{"formula": "CuPt-ordered Ga2AsSb", "sg": "R3m", "xc": "PBEsol", "remark": "doubtful", "density of electronic states g(E) within roughly 0.4 eV on either side of the Fermi level [states/eV per atom]": 0.059}
{"formula": "C40 CrSi2", "case": "(0001)-oriented surface, 6.3 Å thick", "xc": "CHGNet 0.3.0 (machine-learned potential)", "specific surface energy [J/m²]": 0.6}
{"formula": "Si-I", "xc": "r2SCAN", "average volume per atom [Å³ per atom]": 20, "lab value": "volume = 20.02 Å³/atom (300 K, diffraction)"}
{"formula": "monoclinic TiIrSi2", "sg": "P2_1/m", "xc": "PET-MAD-S 1.6 (machine-learned potential)", "average volume per atom [Å³ per atom]": 14}
{"formula": "tetragonal LaNiBN", "sg": "P4/nmm", "case": "(001)-oriented surface, 7.5 Å thick", "xc": "PBE", "average nearest-neighbour interatomic distance [Å]": 1.926, "film thickness measured between the outermost atomic centers [Å]": 5.076, "shortest interatomic distance d_min [Å]": 1.444}
{"formula": "orthorhombic W2MoSi6", "sg": "C222", "xc": "MACE-MPA-0 (machine-learned potential)", "shear modulus (VRH average) [GPa]": 187.4, "E_VRH [GPa]": 466.1, "isotropic Poisson ratio (VRH)": 0.244, "polycrystalline longitudinal elastic wave velocity v_l [km s⁻¹]": 7.974, "polycrystalline transverse sound velocity [km s⁻¹]": 4.642, "Debye temperature from elastic constants [K]": 645.3}
{"formula": "rutile-type IrO2", "case": "(001)-oriented surface, 4.7 Å thick", "xc": "LDA", "specific surface energy [J/m²]": 3.4}
{"formula": "2H-SiC", "sg": "P6_3mc", "case": "(10-10)-oriented surface, 16.1 Å slab, dangling bonds saturated with H", "xc": "PBE", "slab thickness between the outermost non-H nuclei [Å]": 14.23, "smallest separation between two non-hydrogen atoms [Å]": 1.881}